Simulation summary

According to CHGNet 0.3.0 (machine-learned potential), L12 FeNi₃ has an average volume per atom of 10.9 Å3/atom. When it is measured, the volume is 11.14 Å³/atom (diffraction). At the r²SCAN level, rutile O₂Ru (001) (slab thickness = 6.2 Å) (remark: doubtful: it includes the strain energy of another functional's geometry) shows a surface energy γ of 1.98 J m-2. At the HSE06@PBE level, a 2D slab of GaInS₂ (space group #164) (2 ML) shows a calculated smallest valence-to-conduction band gap at the same k-point of 2.321 eV. At the MACE-MPA-0 (machine-learned potential) level, SnGeSeTe (space group R3m) (remark: without LO-TO splitting) shows a highest phonon wavenumber at q = 0 (without LO–TO splitting) of 168 cm^-1. According to r²SCAN, As₂GaIn₃P₂ (space group #6) has a calculated bandgap energy of 0.45 eV. At the GGA-PBEsol level, a neutral Ti vacancy in ZrTi4N5 (space group I4/m) (30-atom cell, from the pure elements) shows a defect formation enthalpy ΔH_f of 3.29 eV. According to MEAM (force field), L10 NiPd (space group P4/mmm) (remark: doubtful: the cell and its end members may not have kept one structure) has a ΔH_mix from the Fm3̄m end members Ni and Pd of 13.28 meV/atom. At the GGA-PBEsol level, Cd substituting for Al in AlInGa2O6 (space group R3) (1 in 4) shows a total spin moment per cell of 1 Bohr magnetons and a largest local spin magnetic moment μ_spin of 0.122 Bohr magnetons. At the HSE06 level, O₆PbSrTiZr (space group #82) shows a calculated bandgap energy of 3.78 eV. At the GGA-PBEsol level, CoFe₂Pd (space group #123) shows a unit-cell edge length a of 2.691 Å and a unit cell dimension c of 6.688 Å. At the GGA-PBE level, Co replacing Al in Al₂HgS₄ (space group #227) (dopant: Co, 6.25%) shows a unit-cell edge length a of 10.37 Å, a doped-site bond distance d_avg, averaged over the 6 nearest neighbours of 2.319 Å and a change in average atomic volume of -0.922 %. According to r²SCAN, Co₂Si₂TiV (100) (space group #31) (slab thickness = 5.4 Å) (remark: doubtful: it includes the strain energy of another functional's geometry) has a surface energy γ of 2.94 J m-2.